Calculated properties

Q: What does GGA-PBEsol give for Cs₃TbF₆ (Fm3̄m)?
A: The volume is 24 Å3/atom.
As measured, it has a volume of 23.53 Å³/atom (diffraction).

Q: What does r²SCAN give for Mn₄HgO₅ (I4/m) (in the ferromagnetic phase)?
A: The volume is 12 Å3/atom.